{"compound": "potassium cuprate(III)", "space_group": "P4/mbm", "method": "r2SCAN+U", "density [g/cm³]": 4.01}
{"compound": "LaYO2(O2)", "space_group": "Cm", "method": "r²SCAN", "density [g/cm³]": 5.71, "energy above competing phases [meV/atom]": 28, "cohesive energy [eV/atom]": 6.39}
{"compound": "Ti3SnO", "space_group": "Cmcm", "method": "the Boltzmann equation for a metal (r2SCAN, scaled by Ziman's formula, with PBEsol's spin-orbit correction)", "phonon-limited resistivity at 77 K by Ziman's formula in r2SCAN, with any correction for spin-orbit coupling [μΩ cm]": 11.72}
{"compound": "Sc3AlTe6", "space_group": "R3", "method": "r²SCAN", "density [g/cm³]": 5.18, "cohesive energy [eV/atom]": 4.07}
{"compound": "MnOs8Cu", "space_group": "P-3m1", "method": "r²SCAN", "formation energy [eV per atom]": 0.01}
{"compound": "LaRh3O6", "space_group": "C2/m", "system": "temperature: 300", "method": "HSE06", "lattice thermal conductivity in its best direction at 300 K by the Boltzmann equation in HSE06 [W/(m K)]": 36.29, "mean lattice thermal conductivity with one isotope of each element at 300 K by the Boltzmann equation in HSE06 [W/(m K)]": 23.06, "share of the heat-carrying phonons' scattering that is by four-phonon collisions at 300 K by the Boltzmann equation in HSE06 [%]": 4.3, "free path beyond which half of the heat is carried at 300 K by the Boltzmann equation in HSE06 [nm]": 31.8, "lattice thermal conductivity along a at 300 K by the Boltzmann equation in HSE06 [W/(m K)]": 36.28, "lattice thermal conductivity along b at 300 K by the Boltzmann equation in HSE06 [W/(m K)]": 25.12}
{"compound": "ThMgAsN", "space_group": "P4/nmm", "method": "r²SCAN", "shear modulus [GPa]": 42, "Young's modulus [GPa]": 106}
{"compound": "IrSiSe", "space_group": "P21/c", "method": "DD-r2SCANH with spin-orbit coupling", "excess of the least direct gap over the band gap by DD-r2SCANH [eV]": 0.14}
{"compound": "KMo4O6", "space_group": "P4/mbm", "method": "r²SCAN", "density [g/cm³]": 6.45, "energy above competing phases [meV/atom]": -29, "cohesive energy [eV/atom]": 5.59, "states at Fermi level [per eV per atom]": 0.28}
{"compound": "Zn5Ga5SbAs4S5", "space_group": "Pmm2", "method": "r²SCAN", "shear modulus [GPa]": 39, "Young's modulus [GPa]": 99}
{"compound": "lutetium orthoborate", "space_group": "Cmcm", "method": "PBE0", "volume [Å³ per atom]": 13.3, "lab value": "LuBO3 (R-3c): volume 11.31 Å³/atom (diffraction)"}
{"compound": "In4Te2S", "space_group": "P21212", "system": "temperature: 300, doping: 19", "method": "r²SCAN", "complexity factor with 10¹⁹ electrons per cm³ at 300 K": 0.9, "ratio of the best axis's peak power factor with electrons at 300 K to the worst axis's at that doping": 1.4, "complexity factor with 10¹⁹ holes per cm³ at 300 K": 1.1, "ratio of the best axis's peak power factor with holes at 300 K to the worst axis's at that doping": 2.4}
{"compound": "Cu2Hg", "space_group": "Fd-3m", "method": "a learned potential, at 300 K with vibrations, on a structure that the potential relaxed and DFT didn't", "volume at 300 K with vibrations by a learned potential [Å³ per atom]": 14.81}
{"compound": "MgP2N4", "space_group": "R-3", "method": "a learned potential, quasi-harmonic to first order, on a structure that the potential relaxed and DFT didn't", "thermal expansion along c at 300 K by a learned potential [10⁻⁶/K]": 2.8}
{"compound": "MgTcGaAl3", "space_group": "P6322", "method": "r²SCAN", "volume [Å³ per atom]": 15.3}
{"compound": "RbPrCdS3", "space_group": "P63mc", "method": "r²SCAN", "volume [Å³ per atom]": 28.5}
{"compound": "MnTa2O6", "space_group": "P42/mnm", "method": "HSE06, on the structure from r2SCAN+U, of the electrons alone, at long wavelengths", "refractive index": 2.191, "birefringence": 0.044, "lab value": "MnTa2O6 (manganotantalite, Pbcn): size of the birefringence 0.15 (single crystal, at 589 nm)"}
{"compound": "Cs3Fe2AuAl2H12", "space_group": "P-1", "method": "r2SCAN+rVV10", "net magnetic moment [μB per atom]": 0.00}
{"compound": "wurtzite GeSi", "space_group": "P63mc", "system": "carriers: holes, level: full, length: 16, thickness: 5, oxide: 1, gates: 2, supply: 0.7, off: -8", "method": "PBEsol, with HSE06's band energies", "remark": "with a gap too narrow to bar tunnelling", "subthreshold swing of the p-type transistor [mV per decade]": 68, "drain-induced barrier lowering of the p-type transistor [mV/V]": 43}
{"compound": "Ir3Ge2Te", "space_group": "Pnma", "method": "r2SCAN+rVV10", "volume [Å³ per atom]": 16.8}
{"compound": "Cs5RbO", "space_group": "Immm", "method": "r²SCAN", "contrast of the reflectance between polarisations at 633 nm [points]": 14}
{"compound": "Cd4In8Sn4AsP15", "space_group": "Cm", "method": "r2SCAN+rVV10", "volume [Å³ per atom]": 25.5}
{"compound": "1T-hafnium(IV) sulfide", "space_group": "P-3m1", "method": "r2SCAN+rVV10", "shear modulus [GPa]": 27, "Young's modulus [GPa]": 66}
{"compound": "Cs2AlTe2I", "space_group": "I-4m2", "method": "r²SCAN", "formation energy [eV per atom]": -1.20}